Computed values

PET-OMat-S (machine-learned potential) run on CaYAsS in R3m, rhombohedral finished: elastic constant C44 = 46.18 GPa, Poisson's ratio (Hill average) = 0.220, longitudinal speed of sound in a polycrystal = 5.362 km/s, transverse speed of sound in a polycrystal = 3.211 km/s, elastic Debye temperature = 364.7 K
PBEsol run on tantalum vanadium carbide (TaVC₂) in Pmmn, orthorhombic finished: elastic Debye temperature = 693.6 K
RPA@r2SCAN run on Nb-Cu compound NbCu in P4/mmm, tetragonal finished: formation energy = 0.11 eV/atom
PBEsol+SOC run on potassium molybdenum chloride (KMoCl₆) in R3̄, rhombohedral finished: density of states within about 0.2 eV of the Fermi level = 0.713 states/eV per atom, largest spin moment on one atom = 0.819 μB, largest orbital moment on one atom, in size = 0.169 μB
N12 run on Be2Zn in Fd-3m finished: volume = 9.9 Å³/atom
HSE06 run on epsilon-Ag₃Sn, -1% biaxial strain in the (001) plane finished: theoretical band gap = 0.00 eV [observed: unstrained Ag3Sn (Pmmn): band gap = 0 eV (a metal, no gap)]
HSE06 run on zirconium vanadium boride (Zr₂VB₄) in Immm, orthorhombic, -1.2% biaxial strain in the (001) plane finished: volume = 10.8 Å³/atom
HSE12s run on hafnium gallium arsenide (HfGaAs) in P4/nmm, tetragonal finished: theoretical band gap = 0.00 eV
PBEsol run on indium gallium aluminum arsenide (InGaAlAs₃) in Pmm2, orthorhombic finished: theoretical band gap = 0.46 eV
PBEsol run on Ag-Y-Al compound AgYAl in P6₃/mmc, hexagonal finished: volume = 20.9 Å³/atom
rev-vdW-DF2 run on CdB in R-3m, on the lattice of MgB finished: density of states within about 0.2 eV of the Fermi level = 0.246 states/eV per atom, mean Fermi velocity = 9.875 10⁵ m/s
B3PW91 run on Si-III, at 3 GPa finished: volume = 17.7 Å³/atom [observed: Si (Ia-3) at ambient pressure: volume = 18.26 Å³/atom (diffraction)]
PBEsol run on sodium lithium aluminum fluoride (NaLi₂AlF₆) in R3̄, rhombohedral finished: static dielectric constant = 7.7
rVV10 run on Ti-Ru compound Ti₃Ru in Immm, orthorhombic finished: density of states within about 0.2 eV of the Fermi level = 1.158 states/eV per atom, mean Fermi velocity = 2.630 10⁵ m/s
LDA run on Sr-Cd-Zn-In compound SrCdZn₂In in Imm2, orthorhombic finished: density of states within about 0.2 eV of the Fermi level = 0.474 states/eV per atom
r2SCAN run on Nb2V3Fe in R-3m finished: lowest optical phonon at the zone centre (negative if imaginary) = 142.3 cm⁻¹
HSE06 run on Ba₂Ca₂SiGeS₈ in Pm, monoclinic finished: theoretical band gap = 3.61 eV
r2SCAN run on CoSnSb in F-43m finished: formation energy = 0.06 eV/atom
HSE06 run on tantalum germanide (TaGe₂) in I4/mmm, tetragonal, on the lattice of MoGe2 finished: theoretical band gap = 0.00 eV [observed: unstrained TaGe2 (phase not stated): band gap = 0 eV (metallic, no gap)]
PBEsol run on niobium nitride (Nb₄N₅) in I4/m, tetragonal, +1.5% uniaxial strain along [100], other dimensions held (remark: without LO-TO splitting) finished: highest zone-center phonon = 664 cm-1
PBEsol run on Ag₂InBS₄ in I4̄, tetragonal, +3% biaxial strain in the (001) plane finished: energy relative to the unstrained cell = 7.247 meV/atom, mean in-plane stress, positive in tension = 1.933 GPa
BLYP+D3(BJ)-ATM run on Li2ZnSiTe4 in I-42m finished: electron effective mass = 0.22 m_e
r2SCAN+D4 run on potassium rubidium fluoride (K₃RbF₄) in Cmmm, orthorhombic finished: lowest optical phonon at the zone centre (negative if imaginary) = 71.99 cm⁻¹, mean electronic relative permittivity = 1.970, long-wavelength refractive index (mean over directions) = 1.403
PBEsol run on Li₄Al₄Si₃Ge in P4̄3m, cubic finished: shear modulus (Hill average) = 52.97 GPa, Young's modulus (Hill average) = 124.7 GPa, highest zone-centre vibration of the computed cell = 411.1 cm⁻¹, energy of mixing from LiAlGe and LiAlSi in the F-43m structure = -0.394 meV/atom, Poisson's ratio (Hill average) = 0.177, longitudinal speed of sound in a polycrystal = 7.579 km/s
HSE06 run on LiNbO3-type MgTiO₃ in R3c, rhombohedral (remark: doubtful: it includes the strain energy of another functional's geometry) finished: formation energy = -3.12 eV/atom [observed: MgTiO3 (R-3): formation enthalpy = -1570 kJ/mol, or -3.26 eV/atom (298 K, Kubaschewski's thermochemical tables)]
HSE06 run on rubidium copper vanadium sulfide (RbCu₂VS₄) in Ama2, orthorhombic, +4.5% shear strain between [100] and [010] finished: theoretical band gap = 2.18 eV [observed: unstrained RbCu2VS4 (Ama2): band gap = 1.45 eV (optical measurement)]
PBEsol run on molybdenum gallium boride (MoGaB₄) in P6/mmm, hexagonal finished: density of states within about 0.2 eV of the Fermi level = 0.371 states/eV per atom, Drude plasma energy (mean over directions) = 5.836 eV, Drude plasma energy (in the basal plane) = 5.907 eV, Drude plasma energy (along c) = 5.691 eV, resistivity times mean free path, ρλ (mean over directions) = 8.987 10⁻¹⁶ Ω m², resistivity times mean free path, ρλ (in the basal plane) = 8.815 10⁻¹⁶ Ω m²
HISS run on nickel zirconium fluoride (NiZrF₆) in R3̄, rhombohedral finished: largest spin moment on one atom = 1.834 μB
r2SCAN run on GaAlP2 in P3m1, +3.6% shear strain between [1-100] and [0001] finished: energy relative to the unstrained cell = 3.603 meV/atom, shear stress = 1.569 GPa
HLE17 run on indium aluminum arsenide (In₅Al₃As₈) in R3m, rhombohedral, on the lattice of In5Al3P8 finished: theoretical smallest direct gap = 0.973 eV
HISS run on Sc₂PBi in P6₃/mmc, hexagonal, +0.5% biaxial strain in the (11-20) plane finished: density of states within about 0.2 eV of the Fermi level = 0.189 states/eV per atom, energy relative to the unstrained cell = 0.598 meV/atom, mean in-plane stress, positive in tension = 0.843 GPa
PBEsol run on calcium lutetium sulfide (CaLuS₂) in R3̄m, rhombohedral finished: lowest optical phonon at the zone centre (negative if imaginary) = 149.1 cm⁻¹, resistivity from phonons at 300 K (in the basal plane) = 16.16 μΩ cm, resistivity from phonons at 300 K (along c) = 21.39 μΩ cm, electron-phonon coupling constant λ = 0.315, electrons' mean free path at 300 K = 9.204 nm